First-principles data

1. Cu3Au-type PtCu3: MS2 E_f -0.13 eV atom⁻¹ [measured: formation enthalpy = -43.19 kJ/mol, or -0.1119 eV/atom (powder, direct synthesis calorimetry)]
2. triclinic CaGe2O5: HISS calculated minimum direct energy gap 5.990 eV
3. SnBaS2 [Pm]: r2SCAN+SOC (remark: doubtful: it includes the strain energy of another functional's geometry) E_f -1.51 eV atom⁻¹
4. ordered Mg0.25Cd0.75S [I-42m]: GW (G0W0@r2SCAN) calculated bandgap 2.98 eV
5. RhVNb2 [Ama2]: PBEsol+DMFT highest long-lived on-site d-electron moment in the paramagnetic (PM) phase 0.358 Bohr magnetons, instantaneous d-shell moment (maximum over sites) 1.931 Bohr magnetons, effective mass enhancement 1.259
6. VSrF6 [R-3m]: HSE calculated bandgap 3.26 eV
7. Ca2SrNAs [P4/mmm]: GLLB-SC hole effective mass (harmonic mean over directions) 0.305 m₀
8. GaY3O [Pm-3m]: LDA mean atomic volume 19.3 Å^3/atom
9. cobalt phosphoselenide (CoPSe) [P213], lattice parameters set to RhPSe values: PET-OMat-S (machine-learned potential) (remark: without LO-TO splitting) highest phonon wavenumber at q = 0 (without LO–TO splitting) 342 cm^-1
10. ordered In0.25Ga0.75P0.25Sb0.75 [P3m1], +2% [0001] uniaxial strain: GAM lowest optical phonon frequency at Γ (imaginary shown as negative) 35.17 cm^-1
11. NiLaGe [I41md]: HSE (remark: doubtful: it includes the strain energy of another functional's geometry) E_f -0.78 eV atom⁻¹
12. ZrTl2F6 [P-3m1]: HISS calculated minimum direct energy gap 6.678 eV